Simulation summary

At the DFT (PBE) level, LiCr3Fe3P4 (P-6m2) shows a cell volume per atom of 11.8 A^3/atom.
According to r²SCAN+rVV10, intermetallic NiAgAl3 (#156) has a cell volume per atom of 15.4 A^3/atom.
According to DFT (PBE), Cu3CSe (#38) has a cell volume per atom of 13.0 A^3/atom.
At the DFT (PBEsol) level, CdO (Fm-3m) (at 6 GPa) shows a cell volume per atom of 12.4 A^3/atom. As measured, CdO (Fm-3m) at ambient pressure has a volume of 12.95 Å³/atom (diffraction).